Computed values

PBE+D3(BJ) predicts that CaSeS (Cc) has a calculated widest band gap in the vicinity of the Fermi level of 0.664 eV and a calculated HOMO-LUMO energy gap ΔE_HL of 0.664 eV.
DFT-HSE06 gives Se substituting for Br in RbPb2PBr2 (P-6m2) (12.5% Se) (remark: doubtful) a calculated widest band gap in the vicinity of the Fermi level of 0.678 eV, a net spin magnetic moment per cell of 0.500 Bohr magnetons and a highest spin moment of any atom of 0.070 Bohr magnetons.
DFT (LDA) gives elpasolite cesium sodium yttrium fluoride (Fm-3m) a calculated widest band gap in the vicinity of the Fermi level of 6.881 eV and a calculated HOMO-LUMO energy gap ΔE_HL of 6.881 eV.
DFT-r2SCAN gives As_Ge (next to 4 Ge) in Ge5Si3 (Pmm2) (1 in 20) a calculated widest band gap in the vicinity of the Fermi level of 0.451 eV and a calculated HOMO-LUMO energy gap ΔE_HL of 0.000 eV.
PBE0 predicts that LiCuBr2 (Pmn21) has a calculated widest band gap in the vicinity of the Fermi level of 3.935 eV and a calculated HOMO-LUMO energy gap ΔE_HL of 3.935 eV.
DFT-HSE06 gives Al4Se3S (P3m1) a calculated widest band gap in the vicinity of the Fermi level of 1.844 eV and a calculated HOMO-LUMO energy gap ΔE_HL of 1.844 eV.
DFT-HSE06 gives a neutral S vacancy in a sheet of ZrS2 (36-atom cell) (remark: doubtful: the k-mesh, or the interpolation on it, may be too coarse) a calculated widest band gap in the vicinity of the Fermi level of 1.874 eV, a calculated HOMO-LUMO energy gap ΔE_HL of 0.179 eV, a net spin magnetic moment per cell of 0.000 Bohr magnetons and a highest spin moment of any atom of 0.000 Bohr magnetons.
DFT-r2SCAN gives N_Ge in Si6C5Ge (R3) (1 in 4) a calculated widest band gap in the vicinity of the Fermi level of 1.790 eV and a calculated HOMO-LUMO energy gap ΔE_HL of 0.000 eV.
PBE0 predicts that As_O (site 1 of 2) in scandium aluminate perovskite (Pnma) (8.33% As) (remark: doubtful) has a calculated widest band gap in the vicinity of the Fermi level of 1.636 eV, a net spin magnetic moment per cell of 0.000 Bohr magnetons and a highest spin moment of any atom of 0.000 Bohr magnetons.
DFT-HSE06 gives rock-salt tin telluride a calculated widest band gap in the vicinity of the Fermi level of 0.253 eV and a calculated HOMO-LUMO energy gap ΔE_HL of 0.253 eV. Experimentally, it has a band gap of 0.3 eV (NaCl type).
optB88-vdW gives V_Hf^0 in HfSSe (P3m1) (27-atom cell) a calculated widest band gap in the vicinity of the Fermi level of 1.081 eV and a calculated HOMO-LUMO energy gap ΔE_HL of 1.081 eV.
DFT (LDA) predicts that a neutral Cd vacancy in CdZnSe2 (P-4m2) (32-atom cell) (remark: doubtful: the moment doesn't fit the electron count, so bands are partly filled on this k-mesh) has a calculated widest band gap in the vicinity of the Fermi level of 0.717 eV and a calculated HOMO-LUMO energy gap ΔE_HL of 0.000 eV. Experimentally, undoped CdZnSe2 (alloy, F-43m) has a band gap of 2.1 eV (experimental value quoted from Adachi's 2009 compilation).